First-principles data

stibnite Sb2S3 [Pnma] by PBE+D3 → atomic volume 23.5 Å3/atom [experiment: volume = 24.41 Å³/atom (diffraction)]
YbKSiS4 [P21] by HSE06+D3 (remark: in its own antiferromagnetic order) → magnetization M 0.00 μB/atom
inverse spinel Ga2CoO4 [Imma] by optB86b-vdW (remark: in its own antiferromagnetic order) → magnetization M 0.00 μB/atom
Pd2EuSi2 [I4/mmm] by revPBE (remark: the same as without the splitting, since it is a metal in revPBE) → maximum Gamma-point phonon wavenumber with the LO-TO correction 341 1/cm
ZnAs2 [P21/c] by SCAN → E_f -0.19 eV per atom [experiment: formation enthalpy = -7.6 kcal/mol (298 K)]
chalcopyrite GaCuSe2 [I-42d] by revPBE → unit-cell parameter a 5.725 Å, c 11.355 Å [experiment: a = 5.618, c = 11.01 Å (chalcopyrite, 298 K)]
VCl3 [R-3] by r2SCAN+D3 → E_f -1.66 eV per atom [experiment: formation enthalpy = -580.7 kJ/mol (298 K)]
C14 ScMn2 [P63/mmc] by GGA-PBEsol → unit-cell parameter a 4.827 Å, c 7.949 Å [experiment: a = 5.033, c = 8.278 Å (MgZn2 type (C14))]
spinel ZnGa2O4 [Fd-3m] by optB88-vdW → unit-cell parameter a 8.421 Å [experiment: a = 8.34 Å (H1_1 (spinel type), diffraction)]
hexagonal MgB2 by r2SCAN+rVV10 → atomic volume 9.5 Å3/atom [experiment: volume = 9.68 Å³/atom (diffraction)]
double perovskite WNiBa2O6 by HSE06 hybrid DFT → local spin moment on Ni 1.74 μB [experiment: ordered moment = 2.3 μB (perovskite, for Ni, neutron diffraction)]
SrN6 [Fddd] by r2SCAN meta-GGA → E_f -0.23 eV per atom [experiment: formation enthalpy = 8.8 kJ/mol (298 K)]
EuGe2-type SrGe2 by revPBE+D3 → atomic volume 24.7 Å3/atom [experiment: volume = 25.11 Å³/atom (diffraction)]
Ti5Si3 [P63/mcm] by r2SCAN+D4 → E_f -0.82 eV per atom [experiment: formation enthalpy = -138.6 kcal/mol (298 K)]
LaRhO3 [Pnma] by DFT-LDA → theoretical VBM–CBM gap 0.58 eV [experiment: band gap = 1.6 eV]
half-Heusler FeNbSb by rev-vdW-DF2 → unit-cell parameter a 5.930 Å [experiment: a = 5.953 Å (polycrystal, X-ray diffraction)]
Cs2NaBiCl6 [Fm-3m] by HSE06+D3 → unit-cell parameter a 10.753 Å [experiment: a = 10.839 Å (cubic double perovskite, single crystal, 300 K, X-ray diffraction)]
rock-salt KCl [Fm-3m], on the r2SCAN+rVV10 structure by r2SCAN meta-GGA (remark: of the electrons alone, at long wavelengths) → n 1.51, optical anisotropy Δn 0.000 [experiment: refractive index = 1.49 (at 1064 nm)]
orthorhombic CuGeO3 [Pmma] by HSE06 hybrid DFT → E_f -1.33 eV per atom
Ir2S3 [Pbcn] by HSE06 hybrid DFT → E_f -0.58 eV per atom [experiment: formation enthalpy = -244.5 kJ/mol, or -0.5068 eV/atom (298 K)]
half-Heusler BiPdEr by HSE06+D3 → E_f -1.18 eV per atom
LiCsSO4 [Pnma] by HSEsol → theoretical Eg^dir 7.09 eV
orthorhombic Cr7C3 by SCAN → local spin moment on Cr 0.61 μB
SiB6 [Pm-3m] by r2SCAN meta-GGA → atomic volume 10.1 Å3/atom [experiment: volume = 10.06 Å³/atom (diffraction)]